Computed values

silica (Ama2, orthorhombic) was studied in PBEsol, where its Debye temperature from elastic wave velocities equals 492.9 K. Experiment gives SiO2 (P3221) a Debye temperature of 563 K (from elastic constants, acoustic-resonance spectroscopy).

ZrTeS<sub>4</sub> (P2/m, monoclinic) was studied in r2SCAN+D3(BJ), where its cell volume per atom equals 24 Å3/atom.

Y<sub>2</sub>SbSe (P4/mmm, tetragonal) was studied in LDA (remark: without LO-TO splitting), where its top zone-centre optical mode equals 220 1/cm.

the Fe-Ir compound FeIr<sub>5</sub> (Cmmm, orthorhombic) (ε_[100] = +2.4%, uniaxial) was studied in r2SCAN, where its magnetization M equals 0.0 μ_B/atom.

Within HISS, V2RhPt (P4/mmm) is found to have a density of states within about 0.4 eV of the Fermi energy of 0.579 states/eV per atom.

HfZrZnIn (I4/mmm) was studied in PBEsol, where its v<sub>L</sub> (polycrystal) equals 4.300 km s⁻¹, its transverse sound velocity v<sub>t</sub> of the polycrystalline aggregate equals 2.313 km s⁻¹ and its Debye temperature from elastic wave velocities equals 286.8 K.

Within PBEsol, magnesium zinc oxide (Mg<sub>6</sub>ZnO<sub>7</sub>) (Immm, orthorhombic) is found to have a formation energy per atom of -2.6 eV/atom.

Cs<sub>2</sub>MgI<sub>2</sub>Br<sub>2</sub> (I4/mmm, tetragonal) was studied in evGW0@r2SCAN, where its calculated electronic band gap equals 5.8 eV.